Computed values

crystal, symmetry, system, theory, remark, result, measured
tetragonal HfTiSnSiO8, I-4m2, P = 12 GPa, DFT-HSE06, -, theoretical E_gap 4.5 eV, -
rhombohedral Ga4Br7, R-3m, -, PET-MAD-S 1.6 (machine-learned potential), -, volume per atom 32 Å^3/atom, -
kochkarite (PbBi4Te7), -, -, PBE+D3(BJ), -, a-axis length 4.409 Å; c 23.82 Å; crystal density 8.019 g/cc; average nearest-neighbor distance ⟨d_NN⟩ 3.117 Å; shortest Bi–neighbor distance in the first coordination shell 3.066 Å; longest center-to-vertex distance in the Bi coordination polyhedron 3.244 Å, "a = 4.423, c = 23.879 Å (powder, X-ray diffraction), density = 7.91 g/cm³ (trigonal, X-ray density)"
MgCu2-type ScAl2, -, P = 5 GPa, DFT-PBEsol, -, volume per atom 17 Å^3/atom, -
tetragonal Ti2CO2, I-4m2, -, MACE-MPA-0+D3(BJ) (machine-learned potential), doubtful: it relaxed to a cell whose proportions differ from the given one's by over 8%, volume per atom 12 Å^3/atom, -
NiAs-type NiTe, P63/mmc, "(0001)-plane biaxial strain: +1%, cell clamped out of plane", MACE-MPA-0 (machine-learned potential), without LO-TO splitting, maximum zone-center phonon frequency (no LO-TO splitting) 192 1/cm, -
W4S5Te3, P3m1, +2% uniaxial strain along [1-100], DFT (LDA), -, theoretical E_gap 0.0 eV, -
tetragonal InGa2N3, I-4m2, -, PBE+D3(BJ), without LO-TO splitting, maximum zone-center phonon frequency (no LO-TO splitting) 637 1/cm, -